When MgIn2 (R32) is calculated with DFT-PBEsol, the formation enthalpy is -0.1 eV/atom. When TaNb5Fe2 (I4/mmm) is calculated with hybrid DFT (HSE06), the formation enthalpy is 0.1 eV/atom. We ran DFT (LDA) on Sn2Bi2Te5 (Cm) and found that its formation enthalpy is -0.2 eV/atom. We ran DFT-PBEsol on Cu3AsSe4 (P-43m) and found that its formation enthalpy is -0.1 eV/atom. Experiment gives Cu3AsSe4 (I-42m) a formation enthalpy of -146.3 kJ/mol (powder, 298 K, EMF). We ran DFT-PBEsol on Ba2AuAs (Fm-3m) and found that its formation enthalpy is -0.9 eV/atom. When LaCuO3 (Ama2) is calculated with DFT (LDA), the formation enthalpy is -2.4 eV/atom. We ran DFT (LDA) on barium metatantalate (C2/m) and found that its formation enthalpy is -3.3 eV/atom. When YAgSSe (R-3m) is calculated with DFT (r2SCAN), the formation enthalpy is -1.5 eV/atom. When BaSr2SnO (P4/mmm) is calculated with SevenNet-0 (machine-learned potential), the formation enthalpy is -1.5 eV/atom. We ran optB86b-vdW on Ta5Zn (P-62m) and found that its formation enthalpy is 0.2 eV/atom. When HfTaSi (Ima2) is calculated with hybrid DFT (HSE06), the formation enthalpy is -0.7 eV/atom. We ran vdW-DF-cx on MgHgZn3S3Te2 (Cm) (remark: doubtful: it includes the strain energy of another functional's geometry) and found that its formation enthalpy is -0.6 eV/atom.